Calculated properties

PBE+SOC run on Cs4InVP4 [I222] (remark: doubtful: it includes the strain energy of another functional's geometry) finished: formation energy = -0.57 eV/atom
PET-OMat-S (machine-learned potential) run on Ti11MgSi8 [P4/m] finished: formation energy = -0.71 eV/atom
r²SCAN run on Pb3Hf2SnO9 [P4/mmm] finished: formation energy = -2.42 eV/atom
SCAN run on Ti5HfC3N3 [Cm] (remark: doubtful: it includes the strain energy of another functional's geometry) finished: formation energy = -1.54 eV/atom
PET-MAD-S 1.6 (machine-learned potential) run on Be4HgSSe4 [Imm2] finished: formation energy = -0.79 eV/atom
r²SCAN run on Zr2S2TeSe [P3m1] (remark: doubtful: it includes the strain energy of another functional's geometry) finished: formation energy = -1.54 eV/atom
GGA-PBE run on LaYPt4Ge4 [P4mm] finished: formation energy = -0.89 eV/atom
r²SCAN run on Au2SiPSb [Amm2] (remark: doubtful: it includes the strain energy of another functional's geometry) finished: formation energy = 0.24 eV/atom
optB88-vdW run on ZrN [P63/mmc] (remark: doubtful: it includes the strain energy of another functional's geometry) finished: formation energy = -1.93 eV/atom; vs lab value: ZrN (Fm-3m): formation enthalpy = -87 kcal/mol (298 K)
PBE+U run on SbFeNi2O6 [P21/c] finished: formation energy = -1.53 eV/atom
MS2 run on VTiSi4 [Amm2] (remark: doubtful: it includes the strain energy of another functional's geometry) finished: formation energy = -0.29 eV/atom
GGA-PBEsol run on Zr2CaPbO6 [P4/mmm] finished: formation energy = -2.88 eV/atom
rVV10 run on W4SeTe7 [P3m1] (remark: doubtful: it includes the strain energy of another functional's geometry) finished: formation energy = 0.04 eV/atom
GGA-PBE run on Hf2AlCsS5O [Amm2] finished: formation energy = -1.49 eV/atom
GGA-PBE run on Sn6C5Ge [P3m1] (remark: doubtful: it includes the strain energy of another functional's geometry) finished: formation energy = 0.88 eV/atom
PET-OMat-S (machine-learned potential) run on AuSbTe2 [P3m1] finished: formation energy = 0.08 eV/atom
r²SCAN run on VMgPBr [Pmm2] (remark: doubtful: it includes the strain energy of another functional's geometry) finished: formation energy = -0.60 eV/atom
PET-OMat-S (machine-learned potential) run on MoTaS2Se2 [P3m1] (remark: doubtful: it includes the strain energy of another functional's geometry) finished: formation energy = -0.82 eV/atom
PET-OMAD-S (machine-learned potential) run on GaIn2P2As [Imm2] finished: formation energy = -0.25 eV/atom
GGA-PBE run on VSmB3C [Pbam] finished: formation energy = -0.51 eV/atom
GGA-PBEsol run on TlSe-type InTlS2 [I4/mcm] finished: formation energy = -0.52 eV/atom
GGA-PBEsol run on MgFeSn2H6 [Amm2] (remark: doubtful: it includes the strain energy of another functional's geometry) finished: formation energy = 0.24 eV/atom
GGA-PBE run on Li2Si2O5 [Ccc2] finished: formation energy = -2.61 eV/atom; vs lab value: formation enthalpy = -2560 kJ/mol (powder, 298.15 K, hydrofluoric acid solution calorimetry)
PET-OMAD-S (machine-learned potential) run on NbZrN2 [P-6m2] finished: formation energy = -1.64 eV/atom